Calculated properties

crystal & symmetry & case & functional & remark & result & observed \\
\hline
orthorhombic InSc$_{2}$N$_{3}$ & No. 59 & - & DFT-HSE06 & - & calculated band gap 2.03 eV & - \\
Pb5Se4Te & Immm & (100) surface, 8.7 Å film & DFT-PBEsol & - & ionization potential 4.45 eV & - \\
orthorhombic Ag$_{3}$Ni$_{5}$ & No. 65 & - & DFT-HSE06 & doubtful: it includes the strain energy of another functional's geometry & formation energy 0.19 eV per atom & - \\
orthorhombic AuRuNb & No. 63 & - & MS-B86bl & doubtful: it includes the strain energy of another functional's geometry & formation energy -0.20 eV per atom & - \\
tetragonal GaCo$_{4}$Sc$_{5}$ & No. 123 & (110) surface, 8.8 Å thick & DFT-r2SCAN & doubtful & spin polarisation near the Fermi level -18.81 % & - \\
rhombohedral NiPtF$_{2}$ & No. 166 & (11$\bar{2}$0) surface, 8.4 Å thick & DFT-PBEsol & - & calculated band gap 0.00 eV & - \\
Zr2NiAu3Al2 & P3m1 & Ti substituting for Zr (next to 6 Al, 7 Au and 1 Ni), 12.5% Ti & r2SCAN+rVV10 & - & density of states within about 0.4 eV of the Fermi level 0.467 states/eV per atom & - \\
monoclinic ordered W$_{0.75}$Mo$_{0.25}$S$_{2}$ & No. 6 & two-dimensional structure, 2-layer stack & DFT (LDA) & doubtful & electron affinity 4.30 eV & - \\
tetragonal Al$_{3}$Rh$_{2}$Ru & No. 123 & neutral Al vacancy (V$_{\mathrm{Al}}$) (14-fold site), 24-atom host supercell & HSEsol & - & density of states within about 0.4 eV of the Fermi level 0.339 states/eV per atom & - \\
rhombohedral GaIrCaBa & No. 160 & - & DFT-HSE06 & doubtful: it includes the strain energy of another functional's geometry & formation energy -0.46 eV per atom & - \\
trigonal Al$_{3}$InAs$_{3}$Sb & No. 156 & (11$\bar{2}$0) surface, 8.3 Å thick & DFT-r2SCAN & - & surface energy 0.58 J/m² & - \\
beta-Co & - & - & MEAM (force field) & - & volume 11.1 Å³ per atom & volume = 11.13 Å³/atom (diffraction) \\
rhombohedral AlIn$_{2}$ScN$_{4}$ & No. 160 & - & DFT-PBEsol & without LO-TO splitting & highest zone-center phonon frequency 648 cm⁻¹ & - \\
NaLi3N12 & C2/m & - & BLYP+D3 & doubtful: it includes the strain energy of another functional's geometry & energy of mixing from LiN3 and NaN3 in the C2/m structure 10.66 meV/atom & - \\
hexagonal GaAg$_{3}$Au$_{3}$ & No. 176 & - & DFT-HSE06 & doubtful: it includes the strain energy of another functional's geometry & formation energy -0.05 eV per atom & - \\
ZnCdSi2As4 & I-4 & - & GLLB-SC & - & mean electron effective mass 0.09 electron masses & - \\
Ru2Ir2Co & R3m & - & MACE-MPA-0 (machine-learned potential) & without LO-TO splitting & highest zone-center phonon frequency 210 cm⁻¹ & - \\
orthorhombic ZnSn$_{2}$O$_{3}$ & No. 31 & neutral O vacancy (V$_{\mathrm{O}}$) (next to 1 Sn and 2 Zn), relative to the pure elements, supercell of 24 atoms & DFT-r2SCAN & doubtful: it includes the strain energy of another functional's geometry & formation energy 3.94 eV & - \\
orthorhombic Sn$_{3}$CuBa$_{2}$ & No. 69 & - & SOGGA & - & density of states within about 0.4 eV of the Fermi level 0.425 states/eV per atom & - \\
orthorhombic SnCu$_{2}$BaSe$_{4}$ & No. 40 & Ga-for-Sn substitution (Ga$_{\mathrm{Sn}}$), 1 in every 4 substituted & r2SCAN+D3(BJ)-ATM & doubtful: it includes the strain energy of another functional's geometry & substitution energy -0.42 eV & - \\
orthorhombic Ga$_{4}$AgBa$_{2}$Ge$_{3}$ & No. 21 & Li-for-Ga substitution (Li$_{\mathrm{Ga}}$) (site 1 of 3), 1 in every 12 substituted & DFT-r2SCAN & - & density of states within about 0.4 eV of the Fermi level 0.298 states/eV per atom & - \\
A15 Nb$_{3}$Te & - & Se-for-Te substitution (Se$_{\mathrm{Te}}$), 1 in every 8 substituted & DFT-PBEsol & - & substitution energy 0.11 eV & - \\
TbB12 & Fm-3m & (001) surface, 7.4 Å film & HISS & doubtful: differences from other cells or methods may come from unequal k-meshes, smearings or other settings & spin polarisation near the Fermi level 32.94 % & - \\
triclinic NiMnBa$_{2}$As$_{2}$N & No. 1 & - & DFT-PBEsol & doubtful: the cell and its end members may not have kept one structure & energy of mixing from Ba2Ni2As2N and Ba2Mn2As2N in the C2/m structure -53.15 meV/atom & - \\
monoclinic LaSrO$_{4}$ & No. 8 & (010) surface, 8.1 Å thick & TASK & - & density of states within about 0.2 eV of the Fermi level 1.190 states/eV per atom & - \\
monoclinic IrCuS$_{2}$ & No. 11 & (100) surface, 11.8 Å thick & DFT-r2SCAN & - & ionization potential 5.38 eV & - \\
orthorhombic Ir$_{3}$RuSi$_{2}$ & No. 26 & Ni-for-Si substitution (Ni$_{\mathrm{Si}}$) (10-fold site), with 6.25% nickel & HISS & - & density of states within about 0.4 eV of the Fermi level 0.323 states/eV per atom & - \\
tetragonal PtCoZr$_{4}$ & No. 97 & (100) surface, 13.0 Å thick & DFT-r2SCAN & - & surface energy 1.90 J/m² & - \\
orthorhombic ordered GaAs$_{0.625}$Sb$_{0.375}$ & No. 25 & neutral As vacancy (V$_{\mathrm{As}}$) (site 3 of 4), 32-atom host supercell & DFT-r2SCAN & - & mean outward shift of the defect site's first shell of neighbours -0.094 Å; largest shift of a host atom 0.298 Å & - \\
monoclinic Ge$_{2}$SiC & No. 6 & - & DFT-PBEsol & doubtful: the average over energy may be far from the value at the Fermi level itself, and can even change the other way & density of states within about 0.4 eV of the Fermi level 0.108 states/eV per atom & - \\
SrNi2ZnF8 & Cmmm & - & HSEsol & - & mean electron effective mass 1.73 electron masses & - \\
rhombohedral Zn$_{2}$Cd$_{2}$S$_{3}$Se & No. 160 & - & DFT-HSE06 & - & lattice constant a 4.041 Å; lattice constant c 39.85 Å; density 4.690 g/cm³; mean distance to the nearest neighbour 2.446 Å; shortest distance between two atoms 2.339 Å & - \\